DFT results

AM05 predicts that HfO$_2$ (C2/m, no. 12) has a computed smallest direct gap of 4.849 eV. In the lab, HfO2 (monoclinic, P21/c) shows a smallest direct gap of 5.61 eV (powder, 300 K, diffuse reflectance).
DD-RSH-CAM gives monoclinic Y$_2$O$_3$ (C2/m, no. 12) (strained +1.12% in shear between [100] and [010]) a computed smallest direct gap of 7.276 eV. When unstrained Y2O3 (cubic, Ia-3) is measured, the band gap is 5.6 eV.
HSE06 predicts that BeHg$_2$Zn$_2$Te$_5$ (R3m, no. 160) has a computed smallest direct gap of 0.917 eV and a hole mass (harmonic mean over directions) of 0.207 m_e.
DD-PBE0 predicts that Hg$_2$AsI$_2$ (P-1, no. 2) has a computed smallest direct gap of 2.447 eV.
sX-LDA gives CdHgZn$_2$S$_4$ (Cm, no. 8) a computed smallest direct gap of 1.725 eV.
PBEsol0 predicts that Mg$_4$ZnO$_5$ (I4/m, no. 87) has a computed smallest direct gap of 6.573 eV.
r2SCANh gives CuPO4 (I-4) (on the lattice of CuAsO4) a computed smallest direct gap of 1.648 eV.
PBEsol gives Ca$_3$GeO (Imma, no. 74) ((001)-plane biaxial strain: +0.75%) (remark: doubtful: the gap is so narrow that the bands may be crossed or inverted) a computed smallest direct gap of 0.025 eV. In the lab, Ca3GeO (Imma) shows an optical gap of 0.8 eV (from a Tauc plot for a direct gap, at room temperature, by diffuse reflectance, on a pressed powder).
r2SCAN predicts that ScAuGe (F-43m, no. 216) ([111] axis strained by +1.6%, remaining dimensions unchanged) has a computed smallest direct gap of 0.789 eV.
DD-RSH-CAM gives MgNbVO$_2$F$_8$ (Cm, no. 8) a computed smallest direct gap of 8.474 eV.
optB88-vdW gives MgAu$_2$F$_8$ (C2/m, no. 12) ((001)-plane biaxial strain: -1.5%) a computed smallest direct gap of 1.777 eV.
HSE06 gives CdSiN$_2$ (I-42d, no. 122) (-2.25% (001) biaxial strain, out-of-plane dimension fixed) a computed smallest direct gap of 3.927 eV.